Calculated properties

Crystal  Space group  Functional  Volume [Å3/atom]  measured
Zr$_{2}$MoO$_{7}$  P4/mbm  r2SCAN+rVV10  12.1  -
CaSc$_{2}$Ni  Pmc2$_{1}$  r2SCAN meta-GGA  25.0  -
CrNb$_{5}$O$_{6}$  I4/mmm  r2SCAN meta-GGA  12.1  -
TiRuO$_{4}$  P2$_{1}$/c  r2SCAN meta-GGA  10.5  -
MnNi4  I4/m  r2SCAN meta-GGA  11.1  -
3R beta-In$_{2}$Se$_{3}$  -  r2SCAN+rVV10  25.4  volume = 27.85 Å³/atom (diffraction)
Na$_{2}$CoAlO$_{4}$  P2/m  r2SCANh  9.2  -
B$_{4}$C  Cm  r2SCAN meta-GGA  7.2  -
Fe$_{3}$Al$_{2}$  I4  GGA-PBEsol  11.9  -
BiPa$_{2}$S$_{6}$  C2/m  r2SCAN+rVV10  23.5  -
Zr5Os2B8  Immm  r2SCAN meta-GGA  11.6  -
SrSb2Te4  Cmcm  r2SCAN meta-GGA  34.7  -